Within GW (G0W0 from PBE), GeSi₄Sn (I4̄m2, no. 119) is found to have a theoretical band gap Eg of 0.76 eV. Al₅Mg₃ (Amm2, no. 38) was studied in PBE, where its theoretical band gap Eg equals 0.00 eV. Within HSE06@PBE, cubic boron arsenide (F4̄3m, no. 216) is found to have a theoretical band gap Eg of 1.83 eV. Measurements on it find a band gap of 1.83 eV (zincblende, single crystal, UV-Vis transmission). Within GW (G0W0 from PBE), alpha-GeTe (R3m) is found to have a theoretical band gap Eg of 0.46 eV. When it is measured, the optical gap is 0.5 eV. Cd₂HgS₃ (P3m1, no. 156) was studied in HSE06@PBE, where its theoretical band gap Eg equals 1.33 eV. Within PBEsol, ruthenium(IV) oxide (P4₂/mnm, no. 136) (-0.5% uniaxial strain along [001]) is found to have a theoretical band gap Eg of 0.00 eV. In experiments on unstrained RuO2 (rutile, P42/mnm), the band gap is 0 eV (metallic, no gap). Within GW (G0W0 from PBE), Be2C (Fm-3m) is found to have a theoretical band gap Eg of 1.96 eV. Within B3LYP, rock-salt strontium sulfide (Fm3̄m, no. 225) (+2.4% uniaxial strain along [111], other dimensions held) is found to have a theoretical band gap Eg of 4.27 eV. As measured, unstrained SrS (Fm-3m) has a band gap of 4.1 eV. Within r2SCAN, IrLaSi₃ (I4mm, no. 107) is found to have a theoretical band gap Eg of 0.00 eV. When it is measured, the band gap is 0 eV (a metal, no gap). lanthanum oxychloride (P4/nmm, no. 129) (at 4.5 GPa) was studied in PBEsol+D3, where its theoretical band gap Eg equals 3.69 eV. Ga2AlN3 (I-4m2) (-1% biaxial strain in the (001) plane) was studied in rVV10, where its theoretical band gap Eg equals 2.42 eV. Experiment gives Ga2AlN3 (alloy, P63mc) a band gap of 4.09 eV (film, photoluminescence peak). Within PBE0, CuLi₂Sb (F4̄3m, no. 216) (-2% uniaxial strain along [111]) is found to have a theoretical band gap Eg of 1.37 eV.